HSE run on SrZrPI (space group R3m) finished: computed energy gap = 0.00 eV
rVV10 run on TiVS2Se2 (space group P-3m1, No. 164) finished: E_f = -1.04 eV atom⁻¹
DFT-LDA run on post-perovskite MgGeO3 (space group Cmcm), -1% biaxial strain in the (001) plane finished: hole effective mass (harmonic mean over directions) = 1.706 m_0
r²SCAN+D3(BJ) run on C8H7SbTe2 (space group P21, No. 4), (001) in-plane biaxial strain of -0.5% finished: volume = 13.9 A^3/atom
PET-OMat-S (machine-learned potential) run on TiPt5P (space group P4/mmm, No. 123), (001) in-plane biaxial strain of +2% finished: E_strain = 10.95 meV per atom, mean in-plane normal stress in the tension-positive convention = 5.530 GPa
TASK run on CaGa2SSe3 (space group P1, No. 1) finished: computed minimum direct band gap = 4.063 eV
PET-OMat-S (machine-learned potential) run on HfCr3Al2C2 (space group P3m1, No. 156) (remark: without LO-TO splitting) finished: highest optical phonon frequency at Γ = 654 cm-1
GGA-PBEsol run on Fe4CoIn2 (space group R-3m), -0.75% uniaxial strain along [0001] finished: density of states within about 0.2 eV of the Fermi energy = 0.652 states/eV per atom, spin polarization ratio near the Fermi energy = -19.49 %, largest atomic spin magnetic moment = 2.428 Bohr magnetons, E_strain = 0.549 meV per atom, longitudinal stress in uniaxial tension (+) or compression (−) = -1.719 GPa
PET-MAD-S 1.6 (machine-learned potential) run on ordered Ca2Zn0.5Cd0.5 (space group P4/nmm, No. 129) finished: volume = 31.7 A^3/atom
GGA-PBEsol run on SrBi2O6 (space group P-31m, No. 162) finished: volume = 16.0 A^3/atom [measured: volume 15.77 Å³/atom (diffraction)]
MACE-MPA-0 (machine-learned potential) run on BiCuO2 (space group R-3m) finished: E_f = -1.00 eV atom⁻¹
r²SCAN run on ordered MnIn0.5Ga0.5 (space group P4/mmm, No. 123) finished: density of states within about 0.2 eV of the Fermi energy = 0.586 states/eV per atom, average band velocity magnitude at EF = 4.837 10⁵ m/s, spin polarization ratio near the Fermi energy = -42.64 %, largest atomic spin magnetic moment = 3.569 Bohr magnetons